Task: estimate the DFT (PBEsol) result for the (010) surface of CuNbO3 in P-1 (13.5 Å film).
Answer: calculated smallest direct gap 1.134 eV
Experiment gives bulk CuNbO3 (C2/m) a smallest direct gap of 2.09 eV (powder, diffuse reflectance).

Q: What does hybrid DFT (HSE06) give for the (100) surface plane of AlBP2 in Pmn21 (15.5-Å-thick slab)?
A: The calculated smallest direct gap is 2.257 eV.

Q: What does DFT (LDA) give for the (100) surface plane of Sn2ZnBeAs4 in I-4 (8.6-Å-thick slab)?
A: The calculated smallest direct gap is 0.699 eV.

Q: What does GW (G0W0 from r²SCAN) give for the (11-20) surface plane of InCuS2 in R3m (3.9-Å-thick slab)?
A: The calculated smallest direct gap is 3.181 eV.
Measurements on bulk InCuS2 (I-42d) find a band gap of 1.5 eV (optical absorption and thermoreflectance).

Q: What does revTPSS give for the (11-20) surface of CsTlO2 in R-3m (5.3 Å film)?
A: The calculated smallest direct gap is 2.084 eV.

Task: estimate the hybrid DFT (HSE06) result for the (100) surface of YScIn2N4 in I-4m2 (9.4 Å film).
Answer: calculated smallest direct gap 2.089 eV

Q: What does HISS give for a nanosheet of ZrTeHI in R3m (layer count 1)?
A: The calculated smallest direct gap is 2.652 eV and the hole eff. mass (directional harmonic avg.) is 0.588 m0.

Q: What does DFT (r2SCAN) give for the (100) surface plane of CoScH3 in Cmcm (6.9-Å-thick slab)?
A: The calculated smallest direct gap is 0.342 eV.